## SiBAsO6 in C2
r²SCAN+rVV10, averaged at 300 K results
avg. m_h*: 9.12 m0

## Ti3V5Co8Cu3Si8 in Pmm2, (021) surface, ISPIN = 1
r²SCAN results
remark: may be polar
surface energy per unit area: 2.6 J/m²

## AlF in F-43m
r²SCAN results
net magnetization: 0.0 Bohr magnetons per atom

## Ru4Ta3O14 in P42/mnm
r²SCAN results
bulk modulus B: 257 GPa

## BeSiP2 in I-42d
DD-r²SCANH results
difference between the lowest direct and fundamental band gaps (E_dir − E_g) in DD-r2SCANH: 0.00 eV

## Ni2PdGa3 in Cmmm, (110) surface, ISPIN = 1
r²SCAN results
surface energy per unit area: 1.5 J/m²

## defect chalcopyrite CdAl2Te4 in I-4
r²SCAN+rVV10 results
crystal density: 4.97 g cm⁻³
signed distance to the hull of all other phases (positive above): -25 meV/atom
energy of cohesion: 3.24 eV per atom
measured: density = 5.1 g/cm³ (defect chalcopyrite (uncertain))

## K3NaSn2Se in Fd-3m
r²SCAN+rVV10 results
shear modulus μ: 7 GPa
Young's modulus E: 17 GPa

## Pd4PtCu4Zn in R3m
HSE06+D3 results
formation enthalpy: -0.3 eV per atom

## Np2P2H in Ibam
r²SCAN results
maximum magnetic moment on an individual atom: 3.04 μB
magnetic polarization J: 0.87 T
magnitude of the spin polarization at the Fermi level: 95 %
FM stabilisation energy against the most favourable competing order: 32 meV per magnetic atom

## PbGd15O24 in R-3
r²SCAN results
m_h* along the heaviest direction: 11.79 m0
energy separation between the highest and second-highest valence bands at the VBM k-point: 0.92 eV
smallest separation ΔE_min to the next band for near-edge hole states: 0.80 eV
energy separation between the VBM and the opposite-spin valence band edge: 0.02 eV

## Co4Ga3Sn in Im-3m, (110) surface
RPBE results
DFT-RPBE adsorption energy E_ads of H: -0.10 eV

## Mg3Pt3Ru4Ir2O24 in Immm
r²SCAN results
maximum magnetic moment on an individual atom: 0.56 μB
magnetic polarization J: 0.00 T
FM stabilisation energy against the most favourable competing order: -27.7 meV per magnetic atom

## B19 WIr in Pmma, (011) surface
r²SCAN results
electron work function: 4.7 eV

## Sr2PBr in R-3m
HSE results
calculated electronic band gap: 2.2 eV

## Mn2Bi in Cmcm
r²SCAN results
shear modulus μ: 20 GPa
Young's modulus E: 49 GPa

## CoRuSi2 in P21, neutral Co vacancy
r²SCAN results
change in total supercell magnetisation on introducing a vacancy: 1.9 μB

## GeSi2C3 in Cmc21, (310) surface
r²SCAN results
surface energy per unit area: 2.4 J/m²

## anatase (TiO2)
r²SCAN+U results
bulk modulus B: 198 GPa
measured: bulk modulus = 179 GPa (anatase, single crystal, 298 K, high-pressure single-crystal X-ray diffraction)

## Ni4Zn2AlGe in Pmmm, (112) surface, ISPIN = 1
r²SCAN results
electron work function: 4.8 eV

## Hf2MoAl3 in R-3m
r²SCAN results
shear modulus μ: 100 GPa
Young's modulus E: 245 GPa

## Zr3Ta2N4 in P63/mmc
r²SCAN results
formation enthalpy: -1.6 eV per atom

## Co15Pt5Cu7Ge in P-3m1
r²SCAN results
remark: the magnetic order is undecided
net magnetization: 1.1 Bohr magnetons per atom

## Au5Al12Si in C2/m
r²SCAN results
net magnetization: 0.0 Bohr magnetons per atom